DFT results

L12 HfRh₃, -1.2% biaxial strain in the (001) plane; DFT (PBE); density of states within about 0.2 eV of the Fermi level: 0.850 states/eV per atom; mean Fermi velocity: 4.440 10⁵ m/s
cubic Laves phase ZrZn₂, -3% uniaxial strain along [001]; DFT (LDA); density of states within about 0.2 eV of the Fermi level: 1.175 states/eV per atom; energy relative to the unstrained cell: 7.180 meV/atom; uniaxial stress, positive in tension: -5.173 GPa
face-centered cubic lithium; DFT (LDA); density of states within about 0.2 eV of the Fermi level: 0.497 states/eV per atom; mean Fermi velocity: 7.779 10⁵ m/s; Drude plasma energy (mean over directions): 6.682 eV; resistivity times mean free path, ρλ (mean over directions): 9.130 10⁻¹⁶ Ω m²; vs lab value: Li (Im-3m): plasma energy = 6.4 eV (by fitting optical data)
iridium oxide (P4₂/mnm); DFT (PBEsol); density of states within about 0.2 eV of the Fermi level: 0.468 states/eV per atom; Drude plasma energy (mean over directions): 3.941 eV; Drude plasma energy (in the basal plane): 4.240 eV; Drude plasma energy (along c): 3.262 eV; resistivity times mean free path, ρλ (mean over directions): 11.90 10⁻¹⁶ Ω m²; resistivity times mean free path, ρλ (in the basal plane): 10.70 10⁻¹⁶ Ω m²
L12 Ni₃Ge (Pm-3m); DFT (PBE) (remark: doubtful); density of states within about 0.2 eV of the Fermi level: 0.499 states/eV per atom
AlB2-type yttrium diboride, +2% uniaxial strain along [11-20]; DFT (PBEsol); density of states within about 0.2 eV of the Fermi level: 0.325 states/eV per atom; mean Fermi velocity: 6.011 10⁵ m/s; Drude plasma energy (mean over directions): 5.175 eV; resistivity times mean free path, ρλ (mean over directions): 11.62 10⁻¹⁶ Ω m²; energy relative to the unstrained cell: 5.132 meV/atom; uniaxial stress, positive in tension: 6.846 GPa
rock-salt hafnium nitride (Fm-3m), -0.8% uniaxial strain along [110]; DFT (PBE); density of states within about 0.2 eV of the Fermi level: 0.308 states/eV per atom; mean Fermi velocity: 10.72 10⁵ m/s; Drude plasma energy (mean over directions): 9.127 eV; resistivity times mean free path, ρλ (mean over directions): 6.681 10⁻¹⁶ Ω m²; energy relative to the unstrained cell: 0.905 meV/atom; uniaxial stress, positive in tension: -2.945 GPa; vs lab value: HfN (Fm-3m): plasma energy = 8.09 eV (film, 295 K, Drude-Lorentz fit to published optical spectra)
La1 Ru2 (P6/mmm); PW91; density of states within about 0.2 eV of the Fermi level: 1.165 states/eV per atom; mean Fermi velocity: 3.182 10⁵ m/s
Ca1 P2 Pd2 (I4/mmm); DFT (r2SCAN); density of states within about 0.2 eV of the Fermi level: 0.350 states/eV per atom; Drude plasma energy (mean over directions): 5.090 eV; Drude plasma energy (in the basal plane): 4.449 eV; Drude plasma energy (along c): 6.176 eV; resistivity times mean free path, ρλ (mean over directions): 13.28 10⁻¹⁶ Ω m²; resistivity times mean free path, ρλ (in the basal plane): 16.45 10⁻¹⁶ Ω m²
N1 Si1 Ti1 (I-4m2); RPBE; density of states within about 0.2 eV of the Fermi level: 0.749 states/eV per atom
Mg3 S2 (R32); DFT (LDA); density of states within about 0.2 eV of the Fermi level: 0.486 states/eV per atom
Nb2 Ru3 Ta1 (P4/mmm); DFT (PBEsol); density of states within about 0.2 eV of the Fermi level: 0.990 states/eV per atom; shear modulus (Hill average): 67.34 GPa; Young's modulus (Hill average): 185.6 GPa; elastic constant C11: 367.0 GPa; elastic constant C12: 192.3 GPa; elastic constant C13: 211.1 GPa
Cu3 Pd3 Sn2 (P-6m2), on the lattice of Ni3Cu3Sn2; DFT (r2SCAN); density of states within about 0.2 eV of the Fermi level: 0.347 states/eV per atom
A15 Mo₃Ge (Pm-3n); DFT (PBE) (remark: doubtful); density of states within about 0.2 eV of the Fermi level: 0.516 states/eV per atom
L12 PtCu₃, at 12 GPa; DFT (PBE) (remark: doubtful); density of states within about 0.2 eV of the Fermi level: 0.468 states/eV per atom; mean Fermi velocity: 5.147 10⁵ m/s
Cd1 Cu1 (P4/mmm); DFT (PBEsol); density of states within about 0.2 eV of the Fermi level: 0.256 states/eV per atom; mean Fermi velocity: 13.84 10⁵ m/s; shear modulus (Hill average): 27.89 GPa; Young's modulus (Hill average): 77.08 GPa; elastic constant C11: 124.4 GPa; elastic constant C12: 98.52 GPa